{"formula": "VFe₄AlGe₂", "sg": "R-3m", "xc": "r2SCAN", "lowest optical-branch frequency at the BZ center (negative for an imaginary mode) [cm⁻¹]": 173.2}
{"formula": "MgScAlO₄", "sg": "Imma", "xc": "HSE06", "lowest optical-branch frequency at the BZ center (negative for an imaginary mode) [cm⁻¹]": 162.3}
{"formula": "OsPdBi", "sg": "F-43m", "xc": "PET-OMat-S (machine-learned potential)", "lowest optical-branch frequency at the BZ center (negative for an imaginary mode) [cm⁻¹]": 138.1}
{"formula": "Ta₃TiN₂", "sg": "P3m1", "xc": "PBEsol", "lowest optical-branch frequency at the BZ center (negative for an imaginary mode) [cm⁻¹]": 72.47, "phonon-induced electrical resistivity parallel to the basal plane at room temperature [μΩ cm]": 22.76, "300 K lattice-scattering resistivity along c [μΩ cm]": 14.79, "λ_e-ph": 0.483, "electron MFP at room temperature [nm]": 6.120}
{"formula": "AgCd₂GaTe₄", "sg": "I-42m", "xc": "PET-OMat-S (machine-learned potential)", "lowest optical-branch frequency at the BZ center (negative for an imaginary mode) [cm⁻¹]": 31.76, "orientation-averaged phonon thermal conductivity at room temperature [W/m·K]": 2.239, "κ_L perpendicular to c at room temperature [W/m·K]": 2.239, "c-axis component of the lattice thermal conductivity tensor at room temperature [W/m·K]": 2.238, "isotopically pure lattice thermal conductivity κ_pure at room temperature, averaged over x, y and z [W/m·K]": 2.255}
{"formula": "CdZn₂S₂Se", "sg": "C222", "case": "+1% isotropic strain within the (001) plane", "xc": "PET-MAD-S 1.6 (machine-learned potential)", "lowest optical-branch frequency at the BZ center (negative for an imaginary mode) [cm⁻¹]": 36.59}
{"formula": "Ni₃Sn", "sg": "I4/mmm", "case": "-1% isotropic strain within the (110) plane", "xc": "PET-MAD-S 1.6 (machine-learned potential)", "lowest optical-branch frequency at the BZ center (negative for an imaginary mode) [cm⁻¹]": 156.2}
{"formula": "2H-SnS2", "sg": "P-3m1", "case": "-4.5% biaxial strain in the (0001) plane", "xc": "r2SCAN+D3(BJ)", "lowest optical-branch frequency at the BZ center (negative for an imaginary mode) [cm⁻¹]": 213.4, "orientation-averaged phonon thermal conductivity at room temperature [W/m·K]": 15.08, "κ_L perpendicular to c at room temperature [W/m·K]": 21.93, "isotopically pure lattice thermal conductivity κ_pure at room temperature, averaged over x, y and z [W/m·K]": 15.82, "expt.": "SnS2 (P-3m1): thermal conductivity 3.45 W/(m K) (nanostructure, 16 nm, in the basal plane, 295 K, microfabricated thermoelectric measurement platform)"}